First-principles data

When La5GeSi2 [Fmmm] is calculated with BEEF-vdW, the electronic density of states near the Fermi level (within about 0.4 eV) is 1.101 states/eV per atom.
We ran r2SCAN+rVV10 on gamma′-trinickel aluminide and found that its electronic density of states near the Fermi level (within about 0.4 eV) is 0.607 states/eV per atom, its spin polarisation in the vicinity of the Fermi level is -50.65 % and its largest on-site spin moment is 0.346 μB. Measurements on it find an ordered moment of 0.075 μB (cubic Cu3Au type (L1_2), for Ni, magnetisation).
When neutral H in an interstitial position in Hf4TaSe10 [C2/m] (30 atoms per supercell) is calculated with r2SCAN+D3(BJ), the electronic density of states near the Fermi level (within about 0.4 eV) is 0.197 states/eV per atom.
When a neutral P-site vacancy in CrVO4-type PVO4 (36 atoms per supercell) is calculated with GGA-PBEsol (remark: not the ground state), the electronic density of states near the Fermi level (within about 0.4 eV) is 0.306 states/eV per atom, the spin polarisation in the vicinity of the Fermi level is 99.85 %, the total spin magnetic moment of the cell is 7 μB and the largest on-site spin moment is 1.221 μB.
We ran HSEsol on RhIn4 [P2/m] and found that its electronic density of states near the Fermi level (within about 0.4 eV) is 0.412 states/eV per atom.
We ran r2SCAN+SOC on a neutral Pd-on-Sn antisite defect (site 2 of 2) in Pd12Sn3Bi [P4/mmm] (32 atoms per supercell) and found that its electronic density of states near the Fermi level (within about 0.4 eV) is 0.566 states/eV per atom.
We ran HSE06 hybrid DFT on Sr3PtPd8 [C2/m] and found that its electronic density of states near the Fermi level (within about 0.4 eV) is 0.465 states/eV per atom.
When a Pt atom occupying a Zr lattice site (6-fold site) in hexagonal zirconium(II) oxide (1 out of 27) is calculated with GGA-PBEsol, the electronic density of states near the Fermi level (within about 0.4 eV) is 0.227 states/eV per atom.
When BaSrZrTaO6 [F-43m] is calculated with r2SCAN meta-GGA, the electronic density of states near the Fermi level (within about 0.4 eV) is 0.193 states/eV per atom, the Voigt–Reuss–Hill shear modulus is 90.82 GPa, the Young's modulus E in the Hill approximation is 233.0 GPa, the Poisson's ratio (Voigt–Reuss–Hill average) is 0.283, the polycrystalline P-wave velocity is 6.528 km/s and the transverse wave speed cT in a polycrystalline solid is 3.591 km/s.
We ran rev-vdW-DF2 on Pd7Au [Fm-3m] and found that its electronic density of states near the Fermi level (within about 0.4 eV) is 1.604 states/eV per atom.
When a Cd atom occupying an Au lattice site in Nb2AuC [R-3m] (1 out of 7) is calculated with r2SCAN meta-GGA, the electronic density of states near the Fermi level (within about 0.4 eV) is 0.514 states/eV per atom.
When As substituting for Si (13-fold site) in Zr5Si4 [P63/mcm] (1 in 16) is calculated with r2SCAN+SOC, the electronic density of states near the Fermi level (within about 0.4 eV) is 0.442 states/eV per atom.